Computed values

ordered W₀.₅Mo₀.₅Se₂ (space group Pmma), atomically thin sheet, number of layers: 1 by HSE06@PBE => calculated band-gap energy 2.05 eV; vs experiment: W0.5Mo0.5Se2 (monolayer, P63/mmc): optical gap = 1.57 eV (monolayer, 300 K, photoluminescence)
ordered Mg₀.₆Zn₀.₄O(100) (space group C2/m), 17.3 Å thick by PBEsol => calculated band-gap energy 0.24 eV
AlGaNP(112̄0) (space group P3m1), 7.0 Å thick by optB86b-vdW => calculated band-gap energy 1.20 eV
ordered Mg₀.₇₅Zn₀.₂₅O (space group Pm3̄m) by PBEsol+D3(BJ) => calculated band-gap energy 2.44 eV
B₂NP (space group P3m1) by PBE => calculated band-gap energy 0.44 eV
BaZnF4 (space group Cmc21), (010) surface, 14.6 Å film by PBEsol => calculated band-gap energy 4.64 eV
Sn3SiC4 (space group P-43m) by PBE => calculated band-gap energy 1.61 eV
selenium trioxide (space group C2/m) by HSE06@PBE => calculated band-gap energy 3.77 eV